{"compound": "trigonal Al1 Fe4 Ge1", "space_group": "P3m1", "system": "double counting: fixed, bands: pbesol, kelvin: 600", "method": "PBEsol+DMFT at 600 K with a fixed double counting", "share of the density of states projected onto magnetic ions at the poorer gap edge in dynamical mean-field theory (0 if there is no gap or a wide band sets it) [%]": 0.00, "average long-lived magnetic moment of the Fe atoms from DMFT [μB]": 1.23}
{"compound": "CuAlSnS4", "space_group": "Imma", "method": "a learned potential, Reuss's bound at 300 K, on a structure that the potential relaxed and DFT didn't", "bulk modulus in the Reuss approximation at room temperature computed with a machine-learned force field [GPa]": 87.2}
{"compound": "elpasolite Rb2KScF6", "space_group": "Fm-3m", "method": "r²SCAN", "magnetic moment [μB per atom]": 0.00}
{"compound": "monoclinic Ba1 O10 Sc2 Si3", "space_group": "P21/m", "method": "diffusion Monte Carlo on cohesion (with LDA's fixed nodes)", "atomisation energy per atom calculated with diffusion QMC [eV/atom]": 6.672}
{"compound": "Cu3VO6", "space_group": "Cmc21", "method": "r2SCAN+U", "spin-spiral energy gain over the lowest collinear state [meV per magnetic atom]": 0.0, "fractional lowering of the spin-twist energy by competing exchange [%]": 100, "spin-spiral turn angle between the closest neighbors that turn, measured from collinear alignment [deg]": 0.00, "turn angle per unit length of the magnetic spiral [° per nm]": 0}
{"compound": "monoclinic Fe2 Li1 Na1 O12 Sn4", "space_group": "C2", "method": "the RPA on the spins' coupling (on r2SCAN+U's orbitals)", "RPA ferromagnetic stabilization energy [meV per magnetic atom]": -9}
{"compound": "LuIn", "space_group": "P4/mmm", "method": "r²SCAN", "density [g cm⁻³]": 9.81, "energy above the lowest-energy combination of other phases [meV per atom]": -23, "cohesive energy E_c [eV/atom]": 3.87, "total DOS at the Fermi energy [per eV per atom]": 0.44}
{"compound": "Sr3Cu2Sc2O5S2", "space_group": "I4/mmm", "method": "r²SCAN", "density [g cm⁻³]": 4.83, "energy above the lowest-energy combination of other phases [meV per atom]": 46, "cohesive energy E_c [eV/atom]": 5.61}
{"compound": "orthorhombic Al1 Fe1 Si2", "space_group": "Cmcm", "method": "r²SCAN", "G [GPa]": 98, "elastic modulus (E) [GPa]": 246}
{"compound": "YPO4·2H2O", "space_group": "C2/c", "method": "r2SCAN+D3", "energy cost of exfoliation per unit area (ΔE_exf) [meV/Å^2]": 50.2}
{"compound": "trigonal In1 Ti2", "space_group": "P-3m1", "method": "r²SCAN", "B_0 [GPa]": 104}
{"compound": "berlinite (aluminium phosphate)", "method": "r²SCAN", "V/N [Å³/atom]": 12.9, "measured": "volume 12.86 Å³/atom (diffraction)"}